Calculated properties

With SevenNet-0+D3(BJ) (machine-learned potential), we obtain for SnPtS$_{4}$ (No. 164) (at 0.5 GPa) an average volume per atom of 19.5 Å^3/atom.
Calculations on Sc$_{4}$In$_{2}$GaN$_{7}$ (No. 160) with DFT (PBEsol) yield a bulk modulus of 204 GPa.
With HSE06 hybrid DFT, we obtain for FeCd$_{2}$Ag (No. 123) (remark: doubtful: the cells may differ in a second way, such as a distortion that only some of them made, so their differences needn't come from the stated change) a wavenumber of the lowest-lying optical phonon at the Brillouin zone centre (negative if imaginary) of 69.70 cm-1.
Calculations on cesium hexafluoroaurate(V) (CsAuF$_{6}$) (No. 148) (-3% biaxial strain in the (10-10) plane, other dimensions held) with DFT (PBEsol) yield a wavenumber of the lowest-lying optical phonon at the Brillouin zone centre (negative if imaginary) of 57.02 cm-1, an average electronic part of the relative permittivity of 2.590 and a polarization-averaged long-wavelength refractive index of 1.609.
With HSE06 hybrid DFT, we obtain for Ba$_{2}$Ag$_{8}$ZnHg (No. 187) a wavenumber of the lowest-lying optical phonon at the Brillouin zone centre (negative if imaginary) of 43.03 cm-1.
With PET-MAD-S 1.6 (machine-learned potential), we obtain for Nb$_{2}$Pt (No. 140) (at 6 GPa) a wavenumber of the lowest-lying optical phonon at the Brillouin zone centre (negative if imaginary) of 90.41 cm-1.
Calculations on Sr$_{2}$CaRuO$_{6}$ (No. 87) with HSE06 hybrid DFT yield a largest normal-mode wavenumber at the simulation cell's Brillouin-zone center of 780.0 cm-1 and a highest spin magnetic moment among all atomic sites of 1.189 Bohr magnetons.
Calculations on Na$_{2}$PtS$_{2}$ (No. 71) with MACE-MPA-0+D3(BJ) (machine-learned potential) yield a heat of formation of -0.95 eV per atom.
With r2SCAN meta-GGA, we obtain for ZrAgGa$_{2}$ (No. 123) a crystal density of 8.028 g/cm^3, an average distance from each atom to its closest neighbor of 2.886 Å, an a of 4.213 Å, a c-axis lattice parameter of 3.946 Å and an average distance from the Ag site to its 12 nearest neighbors of 2.917 Å.
With r2SCAN meta-GGA, we obtain for stannous sulfide (SnS) (No. 62) (+2.4% uniaxial strain along [001], other dimensions held) (remark: doubtful: it relaxed to a cell whose proportions differ from the given one's by over 8%) a calculated lowest direct band-gap energy E$_{dir}$ of 1.588 eV. In experiments on unstrained SnS (orthorhombic, Pnma), the smallest direct gap is 1.3 eV (approximate).
Calculations on Y$_{3}$Ru$_{2}$Au (No. 123) (+3% uniaxial strain along [100]) with HSE06 hybrid DFT yield an average volume per atom of 20.8 Å^3/atom.
With r2SCAN meta-GGA, we obtain for Mo$_{2}$RhNi (No. 139) (remark: doubtful: the average over energy may be far from the value at the Fermi level itself, and can even change the other way) a DOS within ~0.2 eV of E$_{F}$ of 0.909 states/eV per atom and a Fermi velocity averaged over the Fermi surface of 3.797 10⁵ m/s.
With r2SCAN+rVV10, we obtain for CoC$_{2}$N$_{2}$S$_{2}$ (No. 12) (at 1.5 GPa) a highest spin magnetic moment among all atomic sites of 2.462 Bohr magnetons. Experiment gives CoC2N2S2 (C2/m) at ambient pressure an ordered moment of 3.018 μB (for Co, 1.5 K, powder neutron diffraction).
With HISS, we obtain for Ir$_{2}$Si (No. 189) a calculated E$_{g}$ of 0.00 eV.
With r2SCAN meta-GGA, we obtain for V$_{2}$Zn$_{2}$C (No. 166) a ρλ figure of merit for c-axis transport of 17.08 10⁻¹⁶ Ω m².
With DFT (PBEsol), we obtain for CoIn4 (I4/mmm) a crystal density of 7.723 g/cm^3, an average distance from each atom to its closest neighbor of 2.639 Å, an a of 4.310 Å, a c-axis lattice parameter of 11.99 Å and an average distance from the In site to its 9 nearest neighbors of 3.079 Å.
With optB86b-vdW, we obtain for SrMgPdSnGe (No. 20) a DOS within ~0.4 eV of E$_{F}$ of 0.410 states/eV per atom.
Calculations on NiPdAu2Sn8 (I4/mmm) with MS-B86bl yield an average volume per atom of 23.2 Å^3/atom.
Calculations on Sn$_{2}$PbSi$_{5}$ (No. 111) (-2.25% uniaxial strain along [001], other dimensions held) with PET-MAD-S 1.6 (machine-learned potential) yield an energy relative to the unstrained structure of 3.929 meV per atom and a longitudinal stress in uniaxial tension (+) or compression (−) of -2.171 GPa.
Calculations on MgPtAl$_{5}$ (No. 123) with r2SCAN-L yield a calculated E$_{g}$ of 0.00 eV.
With rev-vdW-DF2, we obtain for In$_{6}$AlN$_{6}$Sb (No. 160) (remark: doubtful: it includes the strain energy of another functional's geometry) a heat of formation of -0.12 eV per atom.
Calculations on Mo$_{3}$Ir (No. 223) (at 5 GPa) with HSE06 hybrid DFT yield an average volume per atom of 14.9 Å^3/atom.
Calculations on Au$_{2}$CuZn (No. 123) with r2SCAN meta-GGA (remark: doubtful) yield a Fermi velocity averaged over the Fermi surface of 12.20 10⁵ m/s.
With DFT-LDA, we obtain for PtSiS$_{3}$ (No. 12) (remark: doubtful: it includes the strain energy of another functional's geometry) a heat of formation of -0.63 eV per atom.
Calculations on Sc$_{2}$GeC (No. 160) with DFT (PBEsol) (remark: without LO-TO splitting) yield a maximum zone-center phonon frequency (no LO-TO splitting) of 552 cm-1.
Calculations on magnesium molybdate (MgMoO$_{4}$) (No. 141) with LDA+U (remark: doubtful: it includes the strain energy of another functional's geometry) yield a total-energy difference E − E_Cmcm of 71.53 meV per atom.
Calculations on Zr$_{4}$Nb$_{4}$SnGe$_{3}$ (No. 38) with DFT (PBEsol) yield a heat of formation of -0.66 eV per atom.
With DFT (PBEsol), we obtain for ordered AlP$_{0.5}$As$_{0.5}$ (No. 156) an average volume per atom of 21.6 Å^3/atom.
With optB88-vdW, we obtain for rutile GeO2 (P42/mnm) an average volume per atom of 9.8 Å^3/atom. Experimentally, GeO2 (P42/mnm) has a volume of 9.23 Å³/atom (diffraction).
With vdW-DF-cx, we obtain for CdY$_{2}$O$_{4}$ (No. 63) a heat of formation of -3.07 eV per atom.
With DSH+SOC, we obtain for Ba$_{6}$HfO$_{8}$ (No. 225) a calculated lowest direct band-gap energy E$_{dir}$ of 5.164 eV.
With r2SCAN meta-GGA, we obtain for ScAu4In (Cmmm) (on the lattice of YAu4In) an electron-phonon interaction constant lambda of 0.459 and an electron mean free path λ (300 K) of 6.896 nm.